{"formula": "hexagonal calcium vanadium oxide (Ca5V3O13)", "sg": "P6_3/m", "xc": "Boltzmann equation in the hybrid HSE06", "remark": "without scattering by spins", "lattice thermal conductivity anisotropy ratio κ_max/κ_min at 300 K (BTE, HSE06)": 1.18, "lowest principal lattice thermal conductivity (LTC) at 300 K from an HSE06 phonon BTE calculation [W m-1 K-1]": 1.85, "average lattice thermal conductivity at 300 K (HSE06) [W m-1 K-1]": 2}
{"formula": "monoclinic yttrium scandium nitride (Y5ScN6)", "sg": "C2/m", "xc": "Boltzmann equation in the hybrid HSE06", "lattice thermal conductivity anisotropy ratio κ_max/κ_min at 300 K (BTE, HSE06)": 1.04, "lowest principal lattice thermal conductivity (LTC) at 300 K from an HSE06 phonon BTE calculation [W m-1 K-1]": 8.01, "average phonon broadening relative to mode frequency at 300 K from the BTE with the HSE06 hybrid functional [%]": 2.94, "average lattice thermal conductivity at 300 K (HSE06) [W m-1 K-1]": 8.2}
{"formula": "tetragonal sodium zinc antimonide (NaZnSb)", "sg": "P4/nmm", "xc": "Boltzmann equation in the hybrid HSE06", "remark": "without scattering by electrons", "lattice thermal conductivity anisotropy ratio κ_max/κ_min at 300 K (BTE, HSE06)": 2.34, "lowest principal lattice thermal conductivity (LTC) at 300 K from an HSE06 phonon BTE calculation [W m-1 K-1]": 0.91, "average lattice thermal conductivity at 300 K (HSE06) [W m-1 K-1]": 1.73, "experiment": "thermal conductivity = 1.5 W/(m K) (polycrystal, 100% dense, 295 K, less the electrons' part, total less Wiedemann-Franz part)"}
{"formula": "orthorhombic thallium vanadium oxide (Tl2VO3)", "sg": "Pnma", "xc": "Boltzmann equation in the hybrid HSE06", "remark": "without scattering by spins", "lattice thermal conductivity anisotropy ratio κ_max/κ_min at 300 K (BTE, HSE06)": 2.96, "lowest principal lattice thermal conductivity (LTC) at 300 K from an HSE06 phonon BTE calculation [W m-1 K-1]": 0.38, "average lattice thermal conductivity at 300 K (HSE06) [W m-1 K-1]": 0.63}
{"formula": "monoclinic Mg6SeS5", "sg": "C2/m", "xc": "Boltzmann equation in the hybrid HSE06", "lattice thermal conductivity anisotropy ratio κ_max/κ_min at 300 K (BTE, HSE06)": 1.16, "smallest principal value of the lattice thermal conductivity tensor at 300 K (HSE06) [W m-1 K-1]": 5.50, "average phonon broadening relative to mode frequency at 300 K from the BTE with the HSE06 hybrid functional [%]": 1.96, "average κ_L at 300 K (HSE06, BTE) [W m-1 K-1]": 5.83}
{"formula": "tetragonal barium copper molybdenum oxide (Ba2CuMoO6)", "sg": "I4/mmm", "xc": "Boltzmann equation in the hybrid HSE06", "remark": "without scattering by spins", "lattice thermal conductivity anisotropy ratio κ_max/κ_min at 300 K (BTE, HSE06)": 1.83, "lowest principal lattice thermal conductivity (LTC) at 300 K from an HSE06 phonon BTE calculation [W m-1 K-1]": 2.75, "average lattice thermal conductivity at 300 K (HSE06) [W m-1 K-1]": 4.27}
{"formula": "tetragonal Cu2FeSiSe4", "sg": "I-42m", "xc": "Boltzmann equation in the hybrid HSE06", "remark": "without scattering by spins", "lattice thermal conductivity anisotropy ratio κ_max/κ_min at 300 K (BTE, HSE06)": 1.16, "lowest principal lattice thermal conductivity (LTC) at 300 K from an HSE06 phonon BTE calculation [W m-1 K-1]": 4.53, "average lattice thermal conductivity at 300 K (HSE06) [W m-1 K-1]": 5}
{"formula": "tetragonal silver magnesium gallium sulfide (AgMg2GaS4)", "sg": "I-42m", "xc": "Boltzmann equation in the hybrid HSE06", "lattice thermal conductivity anisotropy ratio κ_max/κ_min at 300 K (BTE, HSE06)": 1.12, "lowest principal lattice thermal conductivity (LTC) at 300 K from an HSE06 phonon BTE calculation [W m-1 K-1]": 3.39, "average phonon broadening relative to mode frequency at 300 K from the BTE with the HSE06 hybrid functional [%]": 2.00, "average lattice thermal conductivity at 300 K (HSE06) [W m-1 K-1]": 3.7}